1. powellite (calcium molybdenum oxide): BLYP electronic permittivity 3.77
2. rock-salt calcium monoselenide [Fm-3m], on the r2SCAN+D4 structure: r²SCAN electronic permittivity 5.10 [experiment: electronic permittivity 5.1 (rock-salt)]
3. monazite-(Nd) (neodymium(III) phosphate): PBEsol electronic permittivity 3.58
4. lithium iodide (LiI) [Fm-3m]: r2SCAN+rVV10 electronic permittivity 3.87 [experiment: electronic permittivity 3.8]
5. zinc-blende InP [F-43m]: r2SCAN+D3 electronic permittivity 9.59 [experiment: electronic permittivity 9.61]
6. β-GaS [P63/mmc], on the r2SCAN+D4 structure: r²SCAN electronic permittivity 5.83 [experiment: electronic permittivity 6.7 (hexagonal, in the basal plane)]
7. tetragonal barium molybdate(VI): r²SCAN electronic permittivity 3.37
8. terbium manganite (TbMnO₃) [Pnma], on the r2SCAN+U structure: r2SCAN+U with independent particles and HSE06's gap electronic permittivity 5.01 [experiment: electronic permittivity 5.7 (single crystal, along b, ellipsometry at 23-42 K)]
9. Li2SO4·H2O [P21]: PBE+D3 electronic permittivity 2.29
10. 1:2 ordered perovskite barium magnesium tantalum oxide: PBEsol electronic permittivity 4.66
11. rock-salt magnesium monoxide: BLYP electronic permittivity 3.14 [experiment: electronic permittivity 2.95 (rocksalt, single crystal, 295 K, infrared reflectance)]
12. potassium fluoride (KF) [Fm-3m], on the r2SCAN+D4 structure: r²SCAN electronic permittivity 1.94 [experiment: electronic permittivity 1.8 (square of refractive index)]
13. (NH₄)₆Sb₄(SO₄)₃F₁₂ [P3]: RPBE (remark: it relaxed far from the starting structure) electronic permittivity 2.32
14. lead chlorapatite (Pb₅(PO₄)₃Cl): r²SCAN electronic permittivity 4.09
15. α-beryllium monoxide: LDA electronic permittivity 3.10 [experiment: electronic permittivity 2.9 (square of refractive index)]
16. rutile manganous fluoride [P4₂/mnm]: LDA electronic permittivity 3.46 [experiment: electronic permittivity 2.25 (rutile, single crystal, along c, infrared reflectivity)]
17. spinel sodium wolframate: B3LYP electronic permittivity 2.63
18. rock-salt rubidium iodide [Fm-3m]: PBE electronic permittivity 2.71 [experiment: electronic permittivity 2.6]
19. orthorhombic elemental iodine [Cmce]: PBE (remark: it relaxed far from the starting structure) electronic permittivity 9.86
20. olivine-type beryllium aluminium oxide, on the r2SCAN structure: r2SCAN with independent particles and HSE06's gap electronic permittivity 2.86
21. orthorhombic samarium monoaluminate: HSE06+D3 electronic permittivity 3.95
22. LiGdF4 [I41/a]: HSE06 electronic permittivity 2.22
23. disodium molybdate (Na₂MoO₄) [Fd-3m]: RPBE electronic permittivity 2.76
24. BiMg₂VO₆ [Pnma], on the r2SCAN+rVV10 structure: r²SCAN electronic permittivity 3.81
25. Ruddlesden-Popper Sr2TiO4 [I4/mmm]: r2SCAN+D3 electronic permittivity 4.55 [experiment: electronic permittivity 4.5 (powder, infrared reflectivity fit)]
26. zinc-blende ZnSe [F-43m]: PBE+D3 electronic permittivity 7.25 [experiment: electronic permittivity 5.7]
27. HgSb4S8 [C2/c]: r²SCAN electronic permittivity 8.83 [experiment: electronic permittivity 7 (livingstonite, 295 K)]
28. BaTe₄O₉ [C2/c]: revPBE+D3 electronic permittivity 4.60
29. tetraboron carbide (B₄C) [Cm]: r2SCAN0 electronic permittivity 6.33
30. perovskite rubidium cobalt trifluoride, on the r2SCAN structure: PBEsol+U (remark: on the structure from r²SCAN) electronic permittivity 2.68 [experiment: electronic permittivity 2.18 (infrared reflectivity fit)]
31. Ca2AlNbO6 [P21/c]: BLYP electronic permittivity 4.51
32. MgTa2O6 [P42/mnm]: revPBE electronic permittivity 5.04